Q: What does r2SCAN+rVV10 give for monoclinic HgBe7Te8 (space group Cm, No. 8)?
A: The net magnetization is 0.0 μB/atom.

Task: estimate the r2SCAN meta-GGA result for CaCu3Pt2Ru2O12 (space group Pmmn).
Answer: net magnetization 0.1 μB/atom

Q: What does r2SCAN+U give for RbKNaFeF6 (space group F-43m)?
A: The net magnetization is 0.0 μB/atom.

Q: What does r2SCANh give for Cs3K(TeO3)2 (space group P321)?
A: The net magnetization is 0.0 μB/atom.

Task: estimate the r2SCAN meta-GGA result for monoclinic Ca2Cu3TaO6 (space group C2/m, No. 12).
Answer: net magnetization 0.0 μB/atom

Task: estimate the r2SCAN meta-GGA result for monoclinic V2W4O17 (space group P2/m, No. 10).
Answer: net magnetization 0.0 μB/atom

Q: What does r2SCAN meta-GGA give for monoclinic Ac2SbN (space group P21/m, No. 11)?
A: The net magnetization is 0.0 μB/atom.

Task: estimate the r2SCAN meta-GGA result for trigonal Pt4CuAu4Hg3 (space group P3m1, No. 156).
Answer: net magnetization 0.0 μB/atom

Task: estimate the r2SCAN meta-GGA result for tetragonal AlPO4 (aluminum phosphate) (space group P-421c, No. 114).
Answer: net magnetization 0.0 μB/atom

Q: What does r2SCAN meta-GGA give for O3-sodium ferrite?
A: The net magnetization is 0.0 μB/atom.
In the lab, it shows a saturation moment per atom of 1.25 μB (in a saturating field, pulsed-field magnetization to 25 T).

Q: What does PBE0 give for monoclinic Ba2Ca(BO3)2 (space group C2/m, No. 12)?
A: The net magnetization is 0.0 μB/atom.

Task: estimate the r2SCAN meta-GGA result for cubic HfNi3 (space group Pm-3m, No. 221).
Answer: net magnetization 0.0 μB/atom

Task: estimate the DFT (PBEsol) result for tetragonal Tc3Ge (space group P42/mnm, No. 136).
Answer: net magnetization 0.0 μB/atom

Task: estimate the r2SCAN meta-GGA result for Ce3Ge2Si (space group Cmcm).
Answer: net magnetization 0.0 μB/atom

Task: estimate the r2SCAN meta-GGA result for rhombohedral Rb3Ta2As4O12I (space group R-3, No. 148).
Answer: net magnetization 0.0 μB/atom

Q: What does r2SCAN meta-GGA give for orthorhombic Co2O3 (cobalt(III) oxide) (space group Pbcn, No. 60)?
A: The net magnetization is 0.0 μB/atom.

Q: What does r2SCAN+D4 give for trigonal AlTe3 (space group P-3m1, No. 164)?
A: The net magnetization is 0.0 μB/atom.

Q: What does r2SCAN meta-GGA give for trigonal ZnSe (zinc selenide) (space group P-3m1, No. 164)?
A: The net magnetization is 0.0 μB/atom.

Task: estimate the r2SCAN meta-GGA result for Hf2TiO6 (space group C2/m).
Answer: net magnetization 0.0 μB/atom

Task: estimate the r2SCAN meta-GGA result for hexagonal La3MnAlS7 (space group P63, No. 173).
Answer: net magnetization 0.0 μB/atom

Q: What does r2SCAN meta-GGA give for orthorhombic Co3PtN (space group Cmcm, No. 63)?
A: The net magnetization is 0.0 μB/atom.

Task: estimate the r2SCAN+rVV10 result for tetragonal TlHo2(AsO4)3 (space group I41/a, No. 88) (remark: 4f moments left out).
Answer: net magnetization 0.0 μB/atom

Q: What does r2SCAN+rVV10 give for tetragonal HgIn2SnP4 (space group P-42m, No. 111)?
A: The net magnetization is 0.0 μB/atom.

Q: What does r2SCAN+rVV10 give for Ba4TiBi4 (space group P-43n)?
A: The net magnetization is 0.0 μB/atom.

Q: What does r2SCAN meta-GGA give for orthorhombic Ba3SnS5 (space group Pnma, No. 62)?
A: The net magnetization is 0.0 μB/atom.

Task: estimate the r2SCAN+rVV10 result for monoclinic Sc2Te3 (scandium(III) telluride) (space group P2/m, No. 10).
Answer: net magnetization 0.0 μB/atom

Q: What does r2SCAN meta-GGA give for CoTi7N8 (space group Fm-3m) (remark: the magnetic order is undecided)?
A: The net magnetization is 0.2 μB/atom.

Q: What does r2SCAN+rVV10 give for orthorhombic BaHf3Sb4 (space group Fmmm, No. 69)?
A: The net magnetization is 0.0 μB/atom.

Task: estimate the r2SCAN+rVV10 result for triclinic Cs3C14 (space group P-1, No. 2).
Answer: net magnetization 0.0 μB/atom

Q: What does r2SCAN+U+rVV10 give for tetragonal Cu3VO4 (copper(I) vanadate) (space group I-42m, No. 121)?
A: The net magnetization is 0.0 μB/atom.

Q: What does r2SCAN meta-GGA give for Hf3ZrN4 (space group P63/mmc)?
A: The net magnetization is 0.0 μB/atom.

Q: What does r2SCAN+rVV10 give for cubic Y4Ge3 (space group I-43d, No. 220)?
A: The net magnetization is 0.0 μB/atom.